DFT results

When RhTeCl (P-3m1) is calculated with vdW-DF-cx, the interlayer sliding barrier is 1.02 meV Å⁻² and the energy barrier for interlayer sliding at the more resistant gap if two exist is 5.93 meV Å⁻².
We ran PBEsol on Si: the Si(001) surface with 1 B, 1 P and 3 H added, and 1 Si removed, structure 751abe and found that its energy change from the start is -0.98 eV.
When NaCl-type UN (spin-restricted) is calculated with PBE, the calculated density is 14.62 g/cc, the cohesive energy is 7.02 eV per atom and the total density of states (TDOS) at EF is 3.43 per eV per atom. When UN (Fm-3m) is measured, the cohesive energy is 1286 kJ/mol, or 6.664 eV per atom (heats of formation). When UN (cubic, Fm-3m) is measured, the density is 14.32 g/cm³ (theoretical density).
We ran RPBE on Pt3Sn on Re(0001) at 180 °C and +1.5% strain and found that its E_exch with layer 2 (minimum) is 0.64 eV.
When Tl8Sm7InSe16 (C2/m) (spin-restricted) is calculated with r²SCAN+rVV10 (remark: 4f levels left out), the calculated bandgap is 0.48 eV.
When S phase (MgCuAl2) is calculated with r²SCAN, the atomic volume is 16.2 Å^3/atom. In experiments on it, the volume is 16.55 Å³/atom (diffraction).
When HfZr2 (Cm) is calculated with r²SCAN, the calculated density is 8.81 g/cc, the ΔE vs. competing phases is 11 meV atom⁻¹, the cohesive energy is 5.93 eV per atom and the total density of states (TDOS) at EF is 0.70 per eV per atom.
When Rb4In2O3 (C2/m) is calculated with optB86b-vdW, the calculated density is 4.29 g/cc and the ΔE vs. competing phases is 0 meV atom⁻¹.
We ran r²SCAN on BaHfN2 (P4/nmm) and found that its calculated bandgap is 1.67 eV. Experimentally, it has a band gap of 2.17 eV (polycrystal, optical absorption edge).
We ran r²SCAN on CuMo3S4 (P-1) and found that its formation energy from the elements is -0.71 eV per atom.
When Ga-doped Si (10^19.8 cm⁻³) grown at 650 °C is calculated with r²SCAN (remark: in holes, at the solubility limit), the log₁₀ of the upper limit on doping in cm⁻³ is 19.54.
When SiC: 4H-SiC with 1 C, 1 N and 1 O added, and 2 Si removed, structure 2b5a32 is calculated with PBEsol, the energy change from the start is -14.75 eV.
We ran r²SCAN+rVV10, averaged at 300 K on Pb3Cu2Si2S8 (C2) and found that its ⟨mh*⟩ is 2.71 m0.
We ran r²SCAN on Sm6Cu16Al7 (Cm) and found that its atomic volume is 16.4 Å^3/atom.
We ran the study of doping limits (r²SCAN, against HSE06's band edges) on BaHgO2 (R-3m) and found that its p-type Fermi level limit above Ev is 0.16 eV and its n-type doping limit below the CBM is 0.44 eV.
We ran r²SCAN on PtGa(110) surface (Pm-3m) and found that its electron work function is 4.81 eV.